DFT results

RuCaSr2O6 in Fm-3m was studied in DFT (r2SCAN) (remark: not the ground state), where its V/N equals 13.8 Å3/atom.
Within PET-OMat-S (machine-learned potential), CrAs2 (chromium diarsenide) in Cmc2_1 is found to have a V/N of 15.4 Å3/atom.
Sn2InMg7 in I4/mmm was studied in r2SCAN+D3(BJ), where its V/N equals 23.8 Å3/atom.
Within DFT (PBEsol), WVNbTa in F-43m is found to have a V/N of 16.0 Å3/atom.
Within EAM (force field), WTi in Cmme is found to have a V/N of 16.7 Å3/atom.
Within DFT (LDA), KAgF3 (potassium trifluoroargentate(II)) in I4/mcm is found to have a V/N of 15.3 Å3/atom. Measurements on KAgF3 (Cmmm) find a volume of 16.10 Å³/atom (diffraction).
Within PET-OMat-S (machine-learned potential), BiMnS2 in C2/m is found to have a V/N of 20.9 Å3/atom.
Sn8Rh4LaCa3 in Cm was studied in DFT (PBEsol), where its V/N equals 22.0 Å3/atom.
Within DFT (PBEsol), full-Heusler PbPd2Sc is found to have a V/N of 17.9 Å3/atom.
Within hybrid DFT (HSE06), CrAsTe in Pca2_1 is found to have a V/N of 21.7 Å3/atom.
Within DFT (PBEsol), Sn8Cu2AuPd3 in Pm is found to have a V/N of 20.9 Å3/atom.
Within DFT (PBEsol), Ti3Ni2AgAl15 in Cm is found to have a V/N of 15.5 Å3/atom.
TaHf3S2Te6 in P2/m was studied in DFT (LDA), where its V/N equals 25.8 Å3/atom.
Within MACE-MPA-0 (machine-learned potential), ordered Cu2Hf0.5Zr0.5Te3 in Cm is found to have a V/N of 25.6 Å3/atom.
Within r2SCAN+SOC, MoW6Al in C2/m is found to have a V/N of 15.7 Å3/atom.
Ag2BeSiTe4 in I-4 was studied in hybrid DFT (HSE06), where its V/N equals 28.0 Å3/atom.
rock-salt cadmium telluride in Fm-3m was studied in SCAN, where its V/N equals 27.9 Å3/atom. In the lab, CdTe (F-43m) shows a volume of 34.01 Å³/atom (diffraction).
ordered Ga0.75Al0.25As in Fmm2 was studied in hybrid DFT (HSE06), where its V/N equals 22.9 Å3/atom.
InNO2 in P3_121 was studied in rSCAN, where its V/N equals 15.3 Å3/atom.
Within DFT (r2SCAN), PbSnCrHf6 in P-6 is found to have a V/N of 21.1 Å3/atom.
Pt2NiCoZr4 in Pm was studied in MACE-MPA-0 (machine-learned potential), where its V/N equals 18.1 Å3/atom.
ordered MoS0.5SeTe0.5 in C2/m was studied in PET-MAD-S 1.6+D3(BJ) (machine-learned potential), where its V/N equals 21.3 Å3/atom.
Within HISS, Ti3Al in P63/mmc is found to have a V/N of 16.3 Å3/atom. In experiments on it, the volume is 16.72 Å³/atom (300 K, diffraction).
Within HSE06+D3(BJ), ScHI2 in R3m is found to have a V/N of 22.1 Å3/atom.
Within DFT (r2SCAN), Sn4In2CuPd in P2/m is found to have a V/N of 24.1 Å3/atom.
Within hybrid DFT (HSE06), Sn3AuLi2Sr3 in R32 is found to have a V/N of 27.7 Å3/atom.
Within r2SCAN+SOC, NaLi2LaP2 in P-3m1 is found to have a V/N of 19.2 Å3/atom.
Within DFT (r2SCAN), InNiY in P-62m is found to have a V/N of 20.0 Å3/atom.
Hf3MoN4 in C2/m was studied in DFT (r2SCAN), where its V/N equals 11.2 Å3/atom.
Within r2SCAN+D3(BJ), InSbSeTe2 in R-3m is found to have a V/N of 30.2 Å3/atom.
BeSr3N2O in P4/mmm was studied in hybrid DFT (HSE06), where its V/N equals 17.1 Å3/atom.
LiKSeO4 in Imm2 was studied in hybrid DFT (HSE06), where its V/N equals 18.6 Å3/atom.